DFT results

1. KAgSe (space group Cmcm): OFR2 volume per atom 28.2 Å³ per atom; vs observed: KAgSe (P4/nmm): volume = 25.84 Å³/atom (diffraction)
2. orthorhombic LiPr₂S₃H (space group Immm): DFT (r2SCAN) largest local magnetic moment (spin contribution) 2.024 Bohr magnetons
3. orthorhombic palladium monosilicide, -2% (001) biaxial strain: PET-OMAD-S (machine-learned potential) volume per atom 14.3 Å³ per atom; vs observed: unstrained PdSi (Pnma): volume = 14.65 Å³/atom (diffraction)
4. Hg3MgSe2Te2 (space group R3m): PET-MAD-S 1.6 (machine-learned potential) Hill shear modulus 13.11 GPa, VRH Young's modulus 35.62 GPa, C11 63.89 GPa, C12 32.91 GPa, C13 28.15 GPa, C33 70.64 GPa
5. tetragonal Cu₂GeS₄ (space group I-42m): DFT (PBEsol) density of states within about 0.2 eV of the Fermi energy 0.771 states/eV per atom
6. tetragonal Cs₂MgI₄ (space group I4/mmm): r²SCAN+D3(BJ)-ATM volume per atom 45.7 Å³ per atom
7. CaMgSe2 (space group P-4m2): PBEsol+D3(BJ) alloy formation enthalpy from the F-43m parent compounds MgSe and CaSe 28.98 meV per atom
8. La2YRh3C6 (space group C2): DFT (r2SCAN) density of states within about 0.4 eV of the Fermi energy 0.179 states/eV per atom, largest normal-mode wavenumber at the simulation cell's Brillouin-zone center 1447 cm^-1, alloy formation enthalpy from the Amm2 parent compounds YRhC₂ and LaRhC₂ 15.56 meV per atom
9. monoclinic Ge₆S₂SeTe₃ (space group C2/m): DFT (r2SCAN) heat of formation -0.04 eV per atom
10. monoclinic Ag₄InSn₃Sb₄ (space group Pm): DFT (PBEsol) alloy formation enthalpy from the Ima2 parent compounds AgInSb and AgSnSb -1.005 meV per atom
11. Ta3Ru4Cu (space group Pmmm), +3% uniaxial strain along [001]: DFT (PBEsol) (remark: without LO-TO splitting) highest optical phonon frequency at Γ 232 cm^-1
12. hafnon (hafnium silicate), +1% (100) biaxial strain: PET-MAD-S 1.6 (machine-learned potential) strain energy 3.633 meV per atom, average in-plane stress (tensile positive) 5.327 GPa
13. tetragonal LaAg₂SnGe (space group I4mm): r²SCAN+SOC heat of formation -0.48 eV per atom
14. tetragonal ordered Cs₀.₅Rb₀.₅LiTe (space group P4mm): DD-RSH-CAM theoretical band gap 3.56 eV
15. CrWF6 (space group R-3): HISS net spin moment 0.00 μ_B/atom
16. trigonal BaZn₂N₂ (space group P-3m1): DFT (PBEsol) volume per atom 14.3 Å³ per atom
17. rhombohedral BaSr₂Lu₄O₉ (space group R3): r²SCAN+D3(BJ) volume per atom 15.4 Å³ per atom
18. rhombohedral Cd₆MgS₇ (space group R3m): PET-MAD-S 1.6 (machine-learned potential) heat of formation -0.95 eV per atom
19. trigonal ordered TaMoS₃.₅Se₀.₅ (space group P3m1): rVV10 incompressibility 50 GPa
20. AgAlGeO4 (space group I-4): mTASK (remark: doubtful) hole eff. mass (directional harmonic avg.) 4.133 mₑ
21. ZnGa2GeN4 (space group I-42m): PET-MAD-S 1.6+D3(BJ) (machine-learned potential) heat of formation -0.57 eV per atom
22. cubic Cu₃InC (space group Pm-3m), at the lattice parameters of Ni₃InC: DFT (PBEsol) density of states within about 0.2 eV of the Fermi energy 0.273 states/eV per atom
23. orthorhombic GaAl₂P₃ (space group Immm), at the lattice parameters of GaAl₂As₃: DFT (PBEsol) density of states within about 0.2 eV of the Fermi energy 0.509 states/eV per atom
24. InAl2P2As (space group Imm2): DFT (PBEsol) (remark: doubtful) mean electronic dielectric constant ε_∞ 9.683, direction-averaged lattice contribution to the thermal conductivity at 300 K 23.72 W/m-K, direction-averaged lattice contribution to the thermal conductivity at 300 K with every element isotopically pure 23.75 W/m-K, direction-averaged n(0) 3.112